Calculated properties

Formula; Symmetry; Case; Theory; Remark; ω_max(Γ) [1/cm]; experiment
RhGaS; Pmn2₁; uniaxial [010] strain of +2%; DFT-HSE06; without LO-TO splitting; 415; -
Cu3Au-type TaIr₃; -; pressure: 2 GPa; HISS; without LO-TO splitting; 201; -
NbTaV; Imma; +3% shear strain between [100] and [001]; DFT-HSE06; without LO-TO splitting; 317; -
hafnium germanate; P4̄2₁m; -; DFT-PBEsol; without LO-TO splitting; 803; -
Zr₂N₂Se; P6₃/mmc; pressure: 12 GPa; DFT-HSE06; without LO-TO splitting; 691; -
2H-SnS2; P-3m1; +1.5% shear strain between [1-100] and [0001]; PET-MAD-S 1.6+D3(BJ) (machine-learned potential); without LO-TO splitting; 354; unstrained SnS2 (P-3m1): highest zone-centre phonon 339 cm⁻¹ (single crystal, room-temperature far-infrared reflectivity)
3R beta-CuCNS; -; -; DFT-r2SCAN; without LO-TO splitting; 2200; highest zone-centre phonon 2173 cm⁻¹ (3-layer polytype, powder, Raman)
Li₂MgThTe₄; P2/m; -; DFT-PBEsol; without LO-TO splitting; 253; -